Crystal, Space group, Functional, Remark, Result, measured
CaTaO2N, Pmc21, PBE0, -, computed minimum direct band gap 3.56 eV, "CaTaO2N (perovskite, Pnma): band gap 2.4 eV"
layered perovskite distrontium ruthenate, "I4/mmm, #139", r2SCAN, -, vL 6.51 km/s; transverse speed of sound 3.63 km/s; Debye temperature 499 K, "Debye temperature 410 K (calorimetric, T^3 term of the specific heat)"
fluorite europium difluoride, -, r²SCAN+D3, -, incompressibility 79 GPa, "bulk modulus 64.4 GPa (fluorite, single crystal, 300 K, adiabatic, from single-crystal constants, ultrasonic pulse)"
CsOs2O6, Fd-3m, "r²SCAN, corrected for spin-orbit coupling", -, heat of formation -1.37 eV/atom, -
spinel ZnSc2S4, -, LAK, -, heat of formation -1.87 eV/atom, -
manganese metagermanate, "Pbca, #61", LAK, -, cell parameter a 5.532 Å; lattice constant b 19.416 Å; c lattice constant 9.360 Å, "a = 5.477, b = 19.267, c = 9.248 Å (diffraction, on the paper's own axes)"
L12 TaRh3, -, rev-vdW-DF2, -, heat of formation -0.62 eV/atom, -
gamma titanium aluminide, -, BLYP, -, volume per atom 16.7 Å^3/atom, -
magnetite (ferrosoferric oxide), -, rev-vdW-DF2, "the same as without the splitting, since it is a metal in rev-vdW-DF2", maximum Gamma-point phonon wavenumber with the LO-TO correction 613 1/cm, -
monoclinic copper(II) oxide, "C2/c, #15", r²SCAN+U, the highest polar mode's, TO(Γ) frequency 547 1/cm, -
Re2C, P63/mmc, r²SCAN0, -, heat of formation -0.16 eV/atom, -
brucite magnesium dihydroxide, "P-3m1, #164", PBE, -, computed band gap 4.14 eV, -